Calculated properties

[HSE06 hybrid DFT] wurtsalt ZnZrN2 [P3m1]: computed minimum vertical gap between the valence and conduction bands = 3.92 eV
[HSE06 hybrid DFT] CsPN2 [Cmce]: computed minimum vertical gap between the valence and conduction bands = 4.30 eV
[HSE06 hybrid DFT] NaNdO2 [I41/amd] (remark: 4f levels left out): computed minimum vertical gap between the valence and conduction bands = 4.99 eV, computed fundamental gap including spin–orbit effects = 4.89 eV
[HSE06 hybrid DFT] MgMo2O6 [P21/c]: computed minimum vertical gap between the valence and conduction bands = 1.07 eV, computed fundamental gap including spin–orbit effects = 1.05 eV, ρ_calc = 5.20 g cm⁻³
[HSE06+D3] Al2SiTe [I-42d]: computed minimum vertical gap between the valence and conduction bands = 1.51 eV, ρ_calc = 3.43 g cm⁻³, energy above the convex hull of competing phases = 70 meV atom⁻¹
[HSE06 hybrid DFT] Mg2Si5N8 [Cc]: computed minimum vertical gap between the valence and conduction bands = 4.78 eV, ρ_calc = 2.98 g cm⁻³, energy above the convex hull of competing phases = 52 meV atom⁻¹
[HSE06 hybrid DFT] monoclinic HfMo2O8 [C2/c]: computed minimum vertical gap between the valence and conduction bands = 4.46 eV
[HSE06 hybrid DFT] Bi2GeO5 [Cmc21]: computed minimum vertical gap between the valence and conduction bands = 3.91 eV; vs measured: Bi2GeO5 (orthorhombic, Cmc21): optical gap 3.35 eV (powder, nanostructure, from absorption edge near 370 nm, nanosheet microflowers, UV-vis diffuse reflectance)
[HSE06 hybrid DFT] Ag2GaAlTe4 [I-4]: computed minimum vertical gap between the valence and conduction bands = 1.61 eV, computed fundamental gap including spin–orbit effects = 1.39 eV, ρ_calc = 5.54 g cm⁻³, energy above the convex hull of competing phases = 1 meV atom⁻¹
[HSE06 hybrid DFT] monoclinic AlNbO4: computed minimum vertical gap between the valence and conduction bands = 5.37 eV, computed fundamental gap including spin–orbit effects = 5.12 eV
[HSE06 hybrid DFT] NiInCr4Se8 [F-43m]: computed minimum vertical gap between the valence and conduction bands = 1.02 eV
[r²SCAN+U] Zn2Ge3O8 [P63mc]: computed minimum vertical gap between the valence and conduction bands = 2.81 eV
[HSE06 hybrid DFT] CuSiON [Cmce]: computed minimum vertical gap between the valence and conduction bands = 2.52 eV, ρ_calc = 4.16 g cm⁻³, energy above the convex hull of competing phases = 80 meV atom⁻¹
[r²SCANh] Li4SnSe4 [Pmn21], ISPIN = 1: computed minimum vertical gap between the valence and conduction bands = 2.88 eV, ρ_calc = 3.80 g cm⁻³; vs measured: Li4SnSe4 (orthorhombic, Pnma): density 3.791 g/cm³ (single crystal, calculated from X-ray cell)
[HSE06 hybrid DFT] Ag2Ta4O11 [R-3c]: computed minimum vertical gap between the valence and conduction bands = 4.20 eV; vs measured: band gap 3.9 eV (powder)
[HSE06 hybrid DFT] LiLuTeS [P3m1]: computed minimum vertical gap between the valence and conduction bands = 3.58 eV